Computed values

Formula  Space group  System  Theory  Remark  Result  observed
zinc blende copper(I) bromide  -  (001) in-plane biaxial strain of +1%  rev-vdW-DF2  without LO-TO splitting  highest-frequency Γ mode without LO–TO splitting 130 cm-1  unstrained CuBr (F-43m): highest zone-centre phonon 135 cm⁻¹ (77 K, inelastic neutron scattering)
Al$_9$Mn$_2$Ba  No. 15  -  DFT (PBE)  -  net spin moment 0.3 Bohr magnetons per atom  -
Sn$_2$Cu$_3$Co$_3$  No. 38  (001) in-plane biaxial strain of -3%  SevenNet-l3i5 (machine-learned potential)  -  volume per atom 13 Å3/atom  -
tin disulfide (SnS$_2$)  No. 122  (100) in-plane biaxial strain of -1.5%  DFT-LDA  -  strain energy 1.959 meV atom⁻¹; direction-averaged in-plane stress σ$_{ip}$ (positive for tension) -0.747 GPa  -
CeAsS  No. 129  -  MACE-MPA-0 (machine-learned potential)  -  volume per atom 22 Å3/atom  -
barium iron tantalate (Ba$_2$FeTaO$_6$)  No. 123  -  DFT-LDA  -  B$_0$ 148 GPa  -
NiPtIr$_2$Si$_4$  No. 6  -  SevenNet-0 (machine-learned potential)  -  modulus of rigidity (Hill average) 39.21 GPa; modulus of elasticity (Hill average) 108.4 GPa; ν$_H$ 0.382; longitudinal sound velocity v$_l$ (polycrystalline) 4.345 km/s; v$_t$ (polycrystal) 1.896 km/s; Debye temperature Θ$_D$ from the average sound velocity 262.8 K  -
Ge$_5$Si$_9$  No. 160  -  DFT (PBE)  -  direction-averaged hole mass m$_h$ (harmonic mean) 0.158 m0; modulus of rigidity (Hill average) 57.50 GPa; modulus of elasticity (Hill average) 138.6 GPa; second-order elastic constant C$_{11}$ 162.7 GPa; second-order elastic constant C$_{12}$ 41.15 GPa  -
NiCoTiSi$_6$  No. 156  ε_[1$\bar{1}$00] = +1%, uniaxial  DFT (r2SCAN)  doubtful: the average over energy may be far from the value at the Fermi level itself, and can even change the other way  electronic DOS in a window of about ±0.2 eV centered on the Fermi energy 0.228 states/eV per atom  -
RbMg2AsS  I-4m2  -  PET-MAD-S 1.6 (machine-learned potential)  -  volume per atom 30 Å3/atom  -
Pb2ZrNbO6  Pmm2  -  DFT (PBE)  -  E$_f$ -2.2 eV per atom  -
PdPtSi$_2$  No. 11  ε_[001] = +2.4%, uniaxial  DFT-LDA  -  calculated band-gap energy 0.0 eV  -
Pt$_2$NCl  No. 115  -  SCAN  doubtful: it includes the strain energy of another functional's geometry  E$_f$ 0.3 eV per atom  -
GaScN$_2$  No. 156  -  GW (G₀W₀@PBE)  -  calculated band-gap energy 3.1 eV  -
HZO (HfZrO$_4$)  No. 166  -  MACE-MPA-0 (machine-learned potential)  -  E$_f$ -3.6 eV per atom  -
zirconium titanate (ZrTiO$_4$)  No. 65  (100) in-plane biaxial strain of -0.8%  PET-OMAD-S (machine-learned potential)  -  lowest optical phonon frequency at Γ (imaginary shown as negative) -125.4 cm-1  -
SnAgNi$_2$  No. 225  -  DFT (r2SCAN)  -  electronic DOS in a window of about ±0.2 eV centered on the Fermi energy 0.531 states/eV per atom; average Fermi velocity 6.576 10⁵ m/s  -
Li3MoF6  Fm-3m  at 15 GPa  HSE06@PBE  -  calculated band-gap energy 2.8 eV  -
clausthalite (lead selenide)  -  -  PET-OMat-S (machine-learned potential)  -  volume per atom 30 Å3/atom  volume 28.45 Å³/atom (120 K, diffraction)
Sn2CdHgTe4  Cm  -  PET-OMat-S (machine-learned potential)  -  B$_0$ 16 GPa  -
Al$_2$B$_3$N$_3$P$_2$  No. 8  -  DFT (r2SCAN)  -  lattice parameter along the a axis 9.783 Å; b 3.068 Å; length of lattice vector c 7.538 Å; ρ 3.131 g/cm3; mean distance to the closest neighbouring atom 1.714 Å; interaxial angle β in the conventional cell 116.8 degrees  -
AgMo3  Pm-3m  -  r2SCAN+rVV10  -  lowest optical phonon frequency at Γ (imaginary shown as negative) 162.0 cm-1  -
RbYCrO4  P4/nmm  -  PBE+U  -  E$_f$ -2.7 eV per atom  -
Fe$_2$LiNaF$_6$  No. 38  ε_[001] = -1%, uniaxial  DFT (PBEsol)  -  volume per atom 11 Å3/atom  -
In3AlP4  I-43m  -  DFT (PBEsol)  -  E$_f$ 0.1 eV per atom  -
Cs2GeCl3I3  R3m  +1.5% uniaxial strain along [0001], other dimensions held  DFT (PBE)  -  strain energy 0.310 meV atom⁻¹; longitudinal stress in uniaxial tension (+) or compression (−) 0.174 GPa  -
Rh$_3$Ir$_7$Eu$_4$B$_4$  No. 166  -  PBE+U  -  volume per atom 16 Å3/atom  -
P2TaNbO8  Pm  -  optB88-vdW  doubtful: it includes the strain energy of another functional's geometry  E$_f$ -2.2 eV per atom  -
Al$_2$GaInSb$_4$  No. 156  -  PET-MAD-S 1.6 (machine-learned potential)  without LO-TO splitting  highest-frequency Γ mode without LO–TO splitting 322 cm-1  -
AuCuSn2  P-3m1  +1% biaxial strain in the (0001) plane  DFT (PBEsol)  -  electronic DOS in a window of about ±0.4 eV centered on the Fermi energy 0.334 states/eV per atom; strain energy 1.874 meV atom⁻¹; direction-averaged in-plane stress σ$_{ip}$ (positive for tension) 1.644 GPa  -
Ge2Si3C3Sn2  P3m1  -  rev-vdW-DF2  -  lattice parameter along the a axis 3.318 Å; length of lattice vector c 17.75 Å; ρ 4.933 g/cm3; mean distance to the closest neighbouring atom 2.078 Å  -
SnSeTe  P3m1  -  r2SCAN+rVV10  -  electronic DOS in a window of about ±0.2 eV centered on the Fermi energy 0.367 states/eV per atom; average Fermi velocity 5.838 10⁵ m/s  -